Simulation summary

L21 MnCo2Ge, +2% biaxial strain in the (111) plane
functional: TM
electronic DOS in a window of about ±0.2 eV centered on the Fermi energy: 0.338 states/eV per atom
Fermi-surface average of vF: 4.831 10⁵ m/s
spin polarisation near the Fermi level: 96.89 %
highest spin magnetic moment among all atomic sites: 3.051 μB
lab value: unstrained MnCo2Ge (Fm-3m): ordered moment = 3.25 μB (for Mn, XMCD)

Au3Li7 intermetallic in C2/m, No. 12, on the lattice of Au3Ag7
functional: HISS
electronic DOS in a window of about ±0.2 eV centered on the Fermi energy: 0.322 states/eV per atom